DFT results

crystal, space group, system, method, formation enthalpy [eV per atom], experiment
LaScS3, Pnma, -, r2SCANh, -2.45, -
Hf4B2O, P-3m1, -, r²SCAN, -1.15, -
AlNi₂Si₃, No. 224, -, PBE, -0.45, -
Bi₂Ge₇Te₁₀, No. 160, -, r2SCAN+rVV10, -0.09, -
CoPdCl4, P21/m, -, r2SCAN+U, -0.82, -
HfTa2Ir3Ge3, Imm2, -, PBE, -0.62, -
Hg₃Cs₂Te₄, No. 60, spin-unpolarized, r2SCAN+rVV10, -0.64, -
In₂O₂CN₂, No. 10, -, r²SCAN, -0.75, -
rhombohedral yttrium oxychloride, -, -, vdW-DF-cx, -3.30, "YOCl (P4/nmm): formation enthalpy = -1020 kJ/mol (powder, 298 K, oxide melt drop solution calorimetry)"
Y2Pt2AgPb2, P-4m2, -, r²SCAN, -0.76, -
TlKO₂, No. 166, -, PBEsol, -1.10, -
CdPb₂F₆, No. 71, -, HSE06, -2.36, -
AgCs, No. 221, -, r²SCAN, 0.11, -
HfAsO₄Cl, No. 2, -, r²SCAN, -2.25, -
SnLu₂Tl₂S₅, No. 160, -, r2SCAN+rVV10, -1.43, -
ThCo3Cu2, R3m, -, r²SCAN, -0.03, -